- InGa4PSb4 (R3m), (11-20) surface, 6.4 Å film: HSE06 calculated lowest direct band-gap energy E_dir 0.900 eV
- FrNa2Bi, (010) thin film, about 8 Å thick (on the ordered crystal's own axes): r2SCAN calculated lowest direct band-gap energy E_dir 0.501 eV
- Na4OI2 (I4/mmm), (100) surface, 4.6 Å film: HSE06 calculated lowest direct band-gap energy E_dir 3.380 eV
- InTe (R-3m): r²SCAN+D4+SOC calculated lowest direct band-gap energy E_dir 0.605 eV; vs experiment: InTe (tetragonal TlSe-type, I4/mcm): band gap 0.4 eV (77 K, scanning tunnelling spectroscopy)
- CaSn2Te3 (Immm): HSE06 calculated lowest direct band-gap energy E_dir 1.028 eV
- RbAuSeS2 (C2/c): sX-LDA calculated lowest direct band-gap energy E_dir 2.206 eV
- In2Se(11-20) (P-3m1), 8.1 Å film: HSE06 (remark: doubtful) calculated lowest direct band-gap energy E_dir 0.414 eV
- Cd2HgS3(010) (Cmc21), 10.8 Å film: vdW-DF2 calculated lowest direct band-gap energy E_dir 1.239 eV
- BaCu2Sb2Se6(010) (P-1), 6.8 Å film: r2SCAN calculated lowest direct band-gap energy E_dir 0.783 eV
- CaAlAsO(11-20) (P63mc), 9.7 Å film: HSE06 calculated lowest direct band-gap energy E_dir 2.942 eV
- GaSF (Pnnm), two-dimensional crystal, 1 layer: HSE06+D3 calculated lowest direct band-gap energy E_dir 5.102 eV
- InAl4As3Sb2(010) (Imm2), 4.2 Å film: r2SCAN calculated lowest direct band-gap energy E_dir 1.696 eV
- Pb4Se3Te(100) (Imm2), 12.4 Å film: HSE06 calculated lowest direct band-gap energy E_dir 1.087 eV
- PbF3, (001) film, about 9 Å thick, with Br for the outermost F: LDA calculated lowest direct band-gap energy E_dir 1.933 eV
- InAlSb2(11-20) (R3m), 11.2 Å film: HSE06@PBE calculated lowest direct band-gap energy E_dir 1.240 eV
- Cd2ZnSeTe2(010) (Cm), 6.6 Å film: HSE06 calculated lowest direct band-gap energy E_dir 2.416 eV
- Al3B2As5 (R3m): mTASK calculated lowest direct band-gap energy E_dir 1.212 eV
- PdTl2F6 (P-3m1): HISS calculated lowest direct band-gap energy E_dir 4.256 eV, reciprocal of the direction-averaged inverse hole effective mass 1.989 mₑ
- HfTeSe4 (C2/m): LDA calculated lowest direct band-gap energy E_dir 0.554 eV
- SrYAuSe3(010) (P21/m), 8.2 Å film: HSE06 calculated lowest direct band-gap energy E_dir 2.853 eV
- In6TeS2Se3 (Cm), two-dimensional crystal, 1 layer: HISS calculated lowest direct band-gap energy E_dir 2.592 eV, reciprocal of the direction-averaged inverse hole effective mass 0.296 mₑ
- NaGaO2, (010) thin film, about 7 Å thick, with Ag for the outermost Na: HISS calculated lowest direct band-gap energy E_dir 3.855 eV
- Bi2Sb4Se3Te6 (Cm), sheet, 1 layer: HSE06+D3(BJ) calculated lowest direct band-gap energy E_dir 1.302 eV, reciprocal of the direction-averaged inverse hole effective mass 0.271 mₑ
- Sn4GeSSe9 (Cm): HSE06+D3(BJ) calculated lowest direct band-gap energy E_dir 1.160 eV, reciprocal of the direction-averaged inverse hole effective mass 0.392 mₑ